Computed values

r²SCAN gives ordered W₀.₅Mo₀.₅ (space group Cmme) a V/N of 15.8 Å³ per atom. PBEsol predicts that VMoC (vanadium molybdenum carbide) (space group P3m1) has a V/N of 11.4 Å³ per atom. HSE06 gives Cr1 Cs4 S1 Se3 (space group Cm) a V/N of 40.6 Å³ per atom. PBEsol gives Cu₄AlGa₃O₈ (copper aluminum gallium oxide) (space group C2/m) a V/N of 10.7 Å³ per atom. PBEsol predicts that Ir8Rh (space group I4/mmm) has a V/N of 14.0 Å³ per atom. Experiment gives NaInSe2 (R-3m) a volume of 23.79 Å³/atom (diffraction). PBEsol gives NaInSe₂ (sodium indium selenide) (space group R3̄m) a V/N of 23.8 Å³ per atom. PBEsol predicts that NaReF₆ (sodium rhenium fluoride) (space group Fm3̄m) has a V/N of 18.3 Å³ per atom. r²SCAN predicts that Ag3 Cu2 Li1 P2 S8 (space group C2) has a V/N of 19.4 Å³ per atom. PBEsol gives HfZrPdS₆ (hafnium zirconium palladium sulfide) (space group P1) a V/N of 20.1 Å³ per atom. r²SCAN predicts that the Ca-Ir-Al-Ga compound CaIrAl₃Ga₃ (space group P4mm) has a V/N of 18.8 Å³ per atom. PET-OMat-S (machine-learned potential) predicts that Ge1 Si2 Ta3 W3 (space group P6̄2m) has a V/N of 15.8 Å³ per atom. TM gives Hf6Sn2Ge (space group P-62m) a V/N of 20.7 Å³ per atom.